Simulation summary

Experimentally, LiMn2O4 (Fd-3m) has a volume of 10.03 Å³/atom (diffraction). According to r2SCAN meta-GGA, LiMn2O4 (I41/amd) has an atomic volume of 9.8 Å³ per atom. At the r2SCAN meta-GGA level, CdRhZr2 (Fm-3m) shows an atomic volume of 19.5 Å³ per atom. According to r2SCAN meta-GGA, NiBe2 (Fddd) has an atomic volume of 8.5 Å³ per atom. According to r2SCAN meta-GGA, As3MgMn2Ni3 (Imm2) has an atomic volume of 15.0 Å³ per atom. At the r2SCAN meta-GGA level, Cu3Pt2Sr (P6/mmm) shows an atomic volume of 16.9 Å³ per atom. According to r2SCAN+rVV10, CaOs3P3 (Fmmm) has an atomic volume of 16.6 Å³ per atom. According to r2SCAN meta-GGA, Na4RhO4 (I4/m) has an atomic volume of 13.2 Å³ per atom. At the DFT (PBE) level, AuK (Cmcm) shows an atomic volume of 34.0 Å³ per atom.